Calculated properties

| formula | space group | system | method | remark | result | expt. |
|---|---|---|---|---|---|---|
| dimorphite (tetraarsenic trisulfide) | Pnma | under 0.5 GPa pressure | HSE06+D3 | - | a 9.171 Å; cell length b 7.892 Å; c 10.38 Å; theoretical density 3.502 g/cc; mean nearest-neighbour distance 2.213 Å; smallest first-neighbour distance of sulfur 2.209 Å | As4S3 (Pnma): a = 11.21, b = 9.9, c = 6.58 Å (diffraction, on the paper's own axes); As4S3 (α-dimorphite, Pnma) at ambient pressure: density 3.55 g/cm³ (directly measured density) |
| ZrVGe | I4/mmm | - | PBEsol+DMFT | - | largest paramagnetic-state d-shell local moment at long times 0.234 μ_B; maximum short-time (τ = 0) d-shell moment 1.882 μ_B; quasiparticle mass enhancement 1/Z 1.231 | - |
| ZnPb2S2Se | Cmc2_1 | -1% biaxial strain parallel to (001) | N12-SX | - | calculated bandgap energy 1.67 eV | - |
| Al4NiCoIr2 | P4/mmm | - | PBEsol | - | heat of formation -0.79 eV per atom | - |
| Re4S2Te3Se3 | Pm | - | r2SCAN+rVV10 | - | density of states within about 0.4 eV of the Fermi energy 0.283 states/eV per atom; isotropic shear modulus μ (Hill approximation) 30.95 GPa; Young's modulus (Voigt–Reuss–Hill average) 76.89 GPa; Poisson's ratio (Hill) 0.242 | - |
| BiAu3Se4 | I-42m | - | PBEsol | - | optical reflectivity at a wavelength of 589 nm 43.06 %; refractive index at a wavelength of 589 nm 2.692; extinction coefficient k at 589 nm 2.298; refractive index at a wavelength of 193 nm 1.801; extinction coefficient k at 193 nm 1.721 | - |
| vanadium(IV) sulfide | R3m | - | r2SCAN+D3(BJ) | - | V/N 16.7 Å³/atom | - |
| BeSiAs2 | Amm2 | - | r2SCAN | doubtful: the gap is so narrow that the bands may be inverted | hole effective mass (harmonic mean over directions) 0.315 m_0 | - |
| Co2VGe | Fm-3m | - | HSE06 | - | V/N 11.8 Å³/atom | - |
| Al3WMo2O12 | C2/m | - | PBEsol | - | heat of formation -2.53 eV per atom | - |
| Cd4S2SeTe | P3m1 | -2% [0001] uniaxial strain | r2SCAN | - | strain energy 2.230 meV per atom; σ (uniaxial, tension positive) -1.116 GPa | - |
| OsCl2F6 | R-3 | - | r2SCAN | - | spin polarization near the Fermi level 99.93 %; maximum local spin moment 1.803 μ_B | - |
| NiCoZr2 | Amm2 | - | PBEsol | - | heat of formation -0.43 eV per atom | - |
| BiHgBa | P6_3/mmc | - | PBEsol | - | theoretical density 9.004 g/cc; mean nearest-neighbour distance 3.267 Å; a 5.287 Å; c 8.334 Å; Hg-site bond length averaged over the 3 nearest neighbours 3.052 Å | - |
| elemental chlorine | I4/m | - | rev-vdW-DF2 | - | V/N 29.8 Å³/atom | Cl (Cmce): volume 29.12 Å³/atom (160 K, diffraction) |
| Ga4AgPd3Ca2 | P-4m2 | - | PET-OMAD-S (machine-learned potential) | - | bulk modulus K 86 GPa | - |
| CoPtAl6 | P-6m2 | - | MACE-MPA-0 (machine-learned potential) | - | heat of formation -0.46 eV per atom | - |
| C8H6N2O2S4 | P-1 | - | optB86b-vdW | - | hole effective mass (harmonic mean over directions) 0.955 m_0 | - |
| Al4InIr5 | P4/mmm | - | PET-OMAD-S (machine-learned potential) | - | C44 98.31 GPa; Poisson's ratio (Hill) 0.310; aggregate compressional wave velocity V_P 4.887 km s⁻¹; v_t (polycrystal) 2.563 km s⁻¹; Debye temperature derived from elastic moduli 353.8 K | - |
| Cr3TaS8 | R-3m | 120-degree spin ordering | PBEsol | - | mean nearest-neighbour distance 2.348 Å | - |
| Mo3ReS8 | P-6m2 | - | r2SCAN+D3(BJ) | - | heat of formation -0.89 eV per atom | - |
| Eu4Sb2O | I4/mmm | - | HSEsol | - | total magnetic moment per atom 4.00 μB/atom | - |
| In2B2PSb3 | P-4m2 | - | N12 | without LO-TO splitting | highest Γ-point phonon frequency 532 cm-1 | - |
| C6H6N2OS2 | P2_1 | under 0.5 GPa pressure | rVV10 | - | V/N 10.9 Å³/atom | C6H6N2OS2 (P21) at ambient pressure: volume 11.79 Å³/atom (203 K, diffraction) |
| Cu3Ti | Pm-3m | in the TiPd3 lattice | r2SCAN | - | density of states within about 0.2 eV of the Fermi energy 1.276 states/eV per atom; mean Fermi velocity ⟨v_F⟩ 2.615 10⁵ m/s; spin polarization near the Fermi level 47.47 %; C12 82.11 GPa; C44 26.42 GPa; maximum local spin moment 1.151 μ_B | - |
| MgBa5 | P-62m | - | HISS | - | V/N 58.3 Å³/atom | - |
| Ag3TeO3F3 | R3 | - | PBEsol | - | isotropic shear modulus μ (Hill approximation) 7.61 GPa; Young's modulus (Voigt–Reuss–Hill average) 21.67 GPa; C11 99.83 GPa; C12 88.61 GPa; C13 39.78 GPa; C33 33.04 GPa | - |
| WMg4Te3O16 | C2 | -2% biaxial strain parallel to (001) | HSE06 | - | calculated bandgap energy 4.31 eV | - |
| C7H4BrNS | P21 | at 4.5 GPa | r2SCAN+D3(BJ) | - | V/N 10.2 Å³/atom | - |
| IrCr3N | Pm-3m | - | r2SCAN | - | total magnetic moment per atom 1.13 μB/atom | - |
| C12H12O4 | C2/m | at 4.5 GPa | HSE06+D3 | - | a 11.95 Å; cell length b 5.832 Å; c 5.902 Å; theoretical density 1.779 g/cc; mean nearest-neighbour distance 1.145 Å | - |
| SnLu2Se | R-3m | - | r2SCAN-L | - | V/N 25.8 Å³/atom | - |